Task: estimate the DFT-r2SCAN result for AgTi [P4/nmm] (remark: doubtful: it includes the strain energy of another functional's geometry).
Answer: formation energy -0.03 eV/atom
As measured, it has a formation enthalpy of -3.199 kJ/mol (powder, direct synthesis calorimetry).

Task: estimate the DFT-PBE result for Al$_{3}$Ga$_{2}$As$_{3}$Sb$_{2}$ [R3m] (remark: doubtful: it includes the strain energy of another functional's geometry).
Answer: formation energy -0.26 eV/atom

Q: What does DFT-PBEsol give for Sb$_{4}$Se$_{3}$Te$_{3}$ [C2/m]?
A: The formation energy is -0.19 eV/atom.

Task: estimate the SevenNet-0 (machine-learned potential) result for Pd$_{3}$Pt$_{3}$Fe$_{2}$ [P4mm].
Answer: formation energy -0.12 eV/atom